Simulation summary

crystal; symmetry; system; theory; remark; result; expt.
MoWV; I4mm, #107; -; DFT (r2SCAN); -; "ρa(300 K) 3.9 μΩ·cm; electrical resistivity along the c axis at 300 K 4.3 μΩ·cm"; -
zeta-Fe2N-type W2C; -; T = 300 K; DFT (r2SCAN); "metallic, and in good metals electrons carry most of the heat; the lattice part leaves out scattering by electrons, so may be too high"; "Wiedemann–Franz electronic thermal conductivity at 300 K 22 W/(m K); lattice heat conductivity 18 W/(m K); lattice thermal conductivity κ_pure of isotopically pure material 20 W/(m K); lattice thermal conductivity including grain-boundary scattering (100 nm grains) 11 W/(m K); lattice component of thermal diffusivity 6.8 mm²/s; constant-volume heat capacity 2.63 MJ/(m³ K); heat-capacity-weighted anharmonic linewidth (% of frequency) 0.20"; W2C (hexagonal): thermal conductivity 29.31 W/(m K)
WPtSrO6; P312, #149; T = 300 K; DFT (r2SCAN); -; "median vg of heat-carrying phonons along the direction of lowest κ 1.3 km/s; median heat-carrier lifetime in the least thermally conductive direction 10 ps"; -
GaTi2C MAX phase; P63/mmc, #194; -; DFT (r2SCAN); -; phonon energy ħω below which 50% of the resistivity ρ(77 K) arises 13 meV; -
ThCs2Cl6; P-3m1, #164; -; r2SCAN+rVV10; -; "phonon contribution to the Helmholtz free energy (T = 50 K) 20 meV per atom; phonon contribution to the Helmholtz free energy (T = 100 K) 11 meV per atom; phonon contribution to the Helmholtz free energy (T = 200 K) -19 meV per atom; phonon contribution to the Helmholtz free energy (T = 298 K) -62 meV per atom; phonon contribution to the Helmholtz free energy (T = 600 K) -235 meV per atom; phonon contribution to the Helmholtz free energy (T = 1000 K) -524 meV per atom"; -
CoBiSeO6; P-31c, #163; T = 300 K; r2SCAN+U; -; "ω at 50% κph accumulation (100 nm grains) 121 cm^-1; ω at 90% κph accumulation (100 nm grains) 361 cm^-1"; -
Na4NpO4(OH)3·2H2O; P-1; -; DFT (r2SCAN); -; ε(0) 5.6; -
MoOF3; Cm, #8; T = 300 K; r2SCAN+U+rVV10; -; "κL along a in a single 100 nm grain 4.9 W/(m K); b-axis κph within one 100 nm crystallite 1.1 W/(m K); intragrain lattice thermal conductivity along c for a grain size of 100 nm 5.4 W/(m K)"; -
villiaumite (NaF); -; -; DFT (r2SCAN); -; average volume per atom 12.1 Å^3/atom; volume 12.44 Å³/atom (303 K, diffraction)
TaLi5O5; C2/c, #15; n-type conduction; r2SCAN with spin–orbit coupling; -; "thermopower at 600 K for a doping level of 1e+18 cm⁻³ -551 μV/K; thermopower at 600 K for a doping level of 1e+19 cm⁻³ -354 μV/K; thermopower at 600 K for a doping level of 1e+20 cm⁻³ -170 μV/K; thermopower at 600 K for a doping level of 1e+21 cm⁻³ -48 μV/K"; -
K3OCl; Pnma, #62; -; r2SCAN and r2SCAN+rVV10; -; highest polar LO phonon frequency 350 cm^-1; -
α-NbO5P; -; -; DFT (r2SCAN); -; "Raman shift of the strongest line 766 cm^-1; percentage contribution of the strongest mode to the total integrated Raman intensity 56; scattering efficiency of the strongest Raman-active phonon 970 ×10⁻⁹ per cm per sr; Raman scattering efficiency dS/dΩ summed over all modes 1700 ×10⁻⁹ per cm per sr; mean ε∞ 3.81"; -
La4O4S3; Amm2, #38; -; DFT (r2SCAN); -; "stiffness coefficient c44 45.6 GPa; stiffness coefficient c55 17.5 GPa; stiffness coefficient c66 49.3 GPa"; -
Te; R-3, #148; -; r2SCAN+rVV10; -; "phonon contribution to the Helmholtz free energy (T = 50 K) 14 meV per atom; phonon contribution to the Helmholtz free energy (T = 100 K) 5 meV per atom; phonon contribution to the Helmholtz free energy (T = 200 K) -29 meV per atom; phonon contribution to the Helmholtz free energy (T = 298 K) -75 meV per atom; phonon contribution to the Helmholtz free energy (T = 600 K) -260 meV per atom; phonon contribution to the Helmholtz free energy (T = 1000 K) -565 meV per atom"; -
Li2UBr6; P-31c; -; r2SCAN+rVV10; -; "Li–Br nearest-neighbor distance 2.74 Å; U–Br nearest-neighbor distance 2.78 Å"; -
WHgO4; C2/c, #15; T = 300 K; DFT (r2SCAN); -; "ω at 50% κph accumulation (100 nm grains) 59 cm^-1; ω at 90% κph accumulation (100 nm grains) 318 cm^-1"; -
AlCaAsO; P63mc, #186; -; DFT (r2SCAN); -; "highest longitudinal piezoelectric constant e 0.50 C/m2; longitudinal d_max 5.2 pC/N; largest piezoelectric shear constant d 10.8 pC/N; unsigned hydrostatic piezo coefficient dh 1.9 pC/N; maximum longitudinal piezoelectric voltage coefficient g33* 51.7 mV m/N; max. coupling kt² 1.7 %"; -
Cs5As2Br12; R-3m; at 300 K; r2SCAN+rVV10; "metallic, and in good metals electrons carry most of the heat; the lattice part leaves out scattering by electrons, so may be too high"; "κL,a 0.33 W/(m K); b-axis lattice thermal conductivity 0.33 W/(m K); κL along c 0.28 W/(m K)"; -
ZrP2O7; Pa-3; electrons; r2SCAN with spin–orbit coupling; -; "thermopower at 900 K for a doping level of 1e+18 cm⁻³ -742 μV/K; thermopower at 900 K for a doping level of 1e+19 cm⁻³ -544 μV/K; thermopower at 900 K for a doping level of 1e+20 cm⁻³ -346 μV/K; thermopower at 900 K for a doping level of 1e+21 cm⁻³ -154 μV/K"; -
C2H8Li2N10O3; P-1, #2; p-type conduction; HSE06 with spin–orbit coupling; The holes are so heavy that they may hop rather than move in bands, which the calculation assumes; "thermopower at 600 K for a doping level of 1e+18 cm⁻³ 750 μV/K; thermopower at 600 K for a doping level of 1e+19 cm⁻³ 551 μV/K; thermopower at 600 K for a doping level of 1e+20 cm⁻³ 352 μV/K; thermopower at 600 K for a doping level of 1e+21 cm⁻³ 142 μV/K"; -
KCdN3O6; R3, #146; -; hybrid DFT (HSE06); -; "high-frequency relative permittivity 2.56; index of refraction 1.60; optical birefringence 0.004; below-gap reflectance 0.053; electronic polarizability 12.3 Å³ per formula unit"; -
BiGa2AlB4O12; C2, #5; -; DFT (r2SCAN); -; average LO phonon energy 64 meV; -
Li4O3H3Br; P21/m, #11; n-type conduction; HSE06 with spin–orbit coupling; -; "thermopower at 600 K for a doping level of 1e+18 cm⁻³ -507 μV/K; thermopower at 600 K for a doping level of 1e+19 cm⁻³ -311 μV/K; thermopower at 600 K for a doping level of 1e+20 cm⁻³ -134 μV/K"; -
InSiTe3; P-31m, #162; T = 600 K; r2SCAN+rVV10; -; "phonon frequency at which cumulative κ_lat reaches 50% of the total 27 cm^-1; phonon frequency at which cumulative κ_lat reaches 90% of the total 60 cm^-1"; -
Rh2Al5; P63/mmc; -; DFT (r2SCAN); -; "directionally averaged linear thermal expansion coefficient αL at 100 K 4.3 ppm/°C; directionally averaged linear thermal expansion coefficient αL at 200 K 7.5 ppm/°C; directionally averaged linear thermal expansion coefficient αL at 300 K 8.6 ppm/°C; directionally averaged linear thermal expansion coefficient αL at 400 K 9.0 ppm/°C; directionally averaged linear thermal expansion coefficient αL at 500 K 9.3 ppm/°C; directionally averaged linear thermal expansion coefficient αL at 700 K 9.5 ppm/°C"; -
PdBaF4; I4/mcm, #140; -; DFT (r2SCAN); -; highest polar LO phonon frequency 557 cm^-1; -
CoRb2F6; Fm-3m, #225; -; r2SCAN+U; -; "phonon contribution to the Helmholtz free energy (T = 50 K) 48 meV per atom; phonon contribution to the Helmholtz free energy (T = 100 K) 44 meV per atom; phonon contribution to the Helmholtz free energy (T = 200 K) 27 meV per atom; phonon contribution to the Helmholtz free energy (T = 298 K) 1 meV per atom; phonon contribution to the Helmholtz free energy (T = 600 K) -117 meV per atom; phonon contribution to the Helmholtz free energy (T = 1000 K) -332 meV per atom"; -
AlInCu2S4; I-4, #82; -; DFT (r2SCAN); -; "stiffness coefficient c11 105 GPa; stiffness coefficient c12 65.6 GPa; stiffness coefficient c13 68.5 GPa; stiffness coefficient c33 108 GPa; stiffness coefficient c44 44.1 GPa; stiffness coefficient c66 42.9 GPa"; -
Ga6ZnBa; P4/mmm, #123; -; DFT (r2SCAN); -; ρ(300 K) 20.0 μΩ·cm; -
AlInSr2O5; Cmc21, #36; -; hybrid DFT (HSE06); -; "high-frequency relative permittivity 3.41; index of refraction 1.85; optical birefringence 0.064; below-gap reflectance 0.088; electronic polarizability 13.2 Å³ per formula unit"; -
BaIn2P4O14; C2/c, #15; p-type conduction; r2SCAN with spin–orbit coupling; The holes are so heavy that they may hop rather than move in bands, which the calculation assumes; "maximum PF/τ at 300 K 6.2 ×10¹⁰ W/(m K² s); maximum PF/τ at 600 K 6.2 ×10¹⁰ W/(m K² s); maximum PF/τ at 900 K 5.8 ×10¹⁰ W/(m K² s)"; -
La4NS3Cl3; P63mc, #186; -; DFT (r2SCAN); signs depend on the cell's orientation; "33 component of the linear electro-optic tensor r -4.26 pm/V; 13 component of the linear electro-optic tensor r 0.86 pm/V; 51 component of the linear electro-optic tensor r 0.33 pm/V"; -